r²SCAN+D4 predicts that NOF3 (Pnma) has a density of 2.15 g/cm3 and an energy relative to competing phases of -126 meV/atom.
r²SCAN+rVV10 predicts that TlTaBr5Cl3 (P1) has a volume of 29.6 A^3/atom.
r2SCAN predicts that RhCuH2 (rhodium copper hydride) (No. 156) has a net magnetic moment μ of 0.00 μB per atom.
r2SCAN gives ScZr2N (P63/mmc) a volume of 18.4 A^3/atom.
r²SCAN+rVV10 gives Sc2Cl3 (C2/m) (remark: without LO-TO splitting) a highest-frequency Γ mode without LO–TO splitting of 332 cm^-1.
r²SCAN+rVV10 gives rock-salt PbTe (Fm-3m) a lowest zone-centre optical mode frequency of 35 cm^-1 and a max. Gamma-point phonon frequency (incl. LO/TO splitting) of 119 cm^-1.
Boltzmann equation in PET-MAD, on a structure that the potential relaxed and DFT didn't gives P2S (No. 70) (temperature: 300) a fractional contribution of the wave-like channel to κ_ph at room temperature from the BTE using a machine-learning potential (MLP) of 7 %, a 4ph share of the total scattering rate of heat-carrying phonons at room temperature (phonon BTE with an ML potential) of 9 % and a Λ at κ_cum/κ_L = 0.5 (MLP-based phonon BTE, 300 K) of 11.7 nm.
r2SCAN predicts that ScAlO3 (R3c) has a high-frequency dielectric constant of 3.90, a lowest zone-centre optical mode frequency of 242 cm^-1 and a max. Gamma-point phonon frequency (incl. LO/TO splitting) of 803 cm^-1.
r2SCAN gives the Sr-Mg-Al compound Sr2Mg3Al (No. 166) a calculated energy band gap of 0.00 eV.
PBEsol, from the optical spectrum predicts that LiNiSb (R-3m) (wavelength: 633, thickness: 10) has a free-carrier plasma energy of 5.04 eV.
an independent-particle absorption spectrum (r²SCAN, shifted to HSE06's gap) predicts that K2TeCl4 (No. 139) (remark: by direct transitions alone, 0.28 eV above the indirect gap) has an absorption onset (α = 1 μm⁻¹) of 3.27 eV.
r2SCAN gives LiLaF4 (lithium lanthanum fluoride) (No. 82) a formation energy of -3.87 eV atom⁻¹.
PBEsol gives the Ca-Ni-Cu compound CaNiCu4 (No. 187) a formation energy of -0.12 eV atom⁻¹.
HSE06 predicts that TlLuSe2 (thallium lutetium selenide) (No. 166) has a calculated E_g (direct) of 2.51 eV and a calculated band-gap energy (incl. SOC) of 1.28 eV.
rev-vdW-DF2 gives AlBrCl4 (No. 13) a formation energy of -1.16 eV atom⁻¹.
r2SCAN predicts that the Y-Nb-Ru compound Y2NbRu3 (No. 194) has a formation energy of -0.37 eV atom⁻¹.
r²SCAN+rVV10 predicts that Rb2ScGaF6 (rubidium scandium gallium fluoride) (No. 225) has a net magnetic moment μ of 0.00 μB per atom.
r²SCAN+rVV10 gives Lu2Ir2Ge (lutetium iridium germanide) (No. 71) a net magnetic moment μ of 0.00 μB per atom.
r2SCAN gives the Mg-Hf-Bi compound MgHfBi (No. 139) a current spin polarization P (majority minus minority) of 0.0 %, a smallest principal value of the plasma frequency tensor of 0.56 eV, a ħω_p (largest principal component) of 4.63 eV, a bulk resistivity times mean free path, ρ_0λ of 23.4 10⁻¹⁶ Ω m², a ρ × λ (best axis) of 15.7 10⁻¹⁶ Ω m² and a ρλ along the worst axis of 910.1 10⁻¹⁶ Ω m².
PBE gives the Lu-Y-Rh compound LuYRh2 (No. 225) a volume of 19.6 A^3/atom.
r²SCAN, of the electrons alone, at long wavelengths gives VO2F (No. 9) an index of refraction of 2.126 and a birefringence magnitude of 0.380.
r2SCAN gives elpasolite Rb2NaScF6 a high-frequency dielectric constant of 2.14.
r2SCAN predicts that the Na-Pd compound NaPd3 (No. 166) has a v_F of 4.29 10⁵ m/s.
r²SCANh predicts that Sn2SiSe4 (No. 7) has a formation energy of -0.46 eV atom⁻¹.
a learned potential predicts that the Li-Zn-Ga compound Li2ZnGa (No. 216) (pair: Ga Zn) has a lowest two-atom swap energy from a machine-learned potential (MLIP-relaxed cells, no DFT relaxation) of 0.14 eV and a ΔE of the lowest-energy other atomic arrangement vs. the reference crystal by machine-learning force field (minimal cells, or any cell if clearly more stable than the reference, MLFF-relaxed and not DFT-relaxed) of 6 meV/atom.
r2SCAN predicts that Ca2NI (No. 194) has a net magnetic moment μ of 0.00 μB per atom.
rev-vdW-DF2 gives PbBi4Te7 (lead bismuth telluride) (No. 164) a calculated energy band gap of 0.35 eV. In the lab, PbBi4Te7 (P-3m1) shows a band gap of 0.2 eV.
r2SCAN gives LiB3 (P4/mbm) a B_0 of 117 GPa.
r²SCAN+rVV10 gives BaIn2Te4 (barium indium telluride) (No. 97) a formation energy of -0.95 eV atom⁻¹.
r2SCAN gives pyrite-type OsS2 a volume of 14.9 A^3/atom. Experiment gives OsS2 (Pa-3) a volume of 14.79 Å³/atom (diffraction).
r2SCAN gives Na2Ca2I3Br3 (No. 155) a volume of 36.4 A^3/atom.
r2SCAN gives the Ag-Ga compound AgGa (No. 51) a density of 8.61 g/cm3, an energy relative to competing phases of 71 meV/atom, a cohesion energy of 2.79 eV atom⁻¹ and a D(E_F) of 0.28 per eV per atom.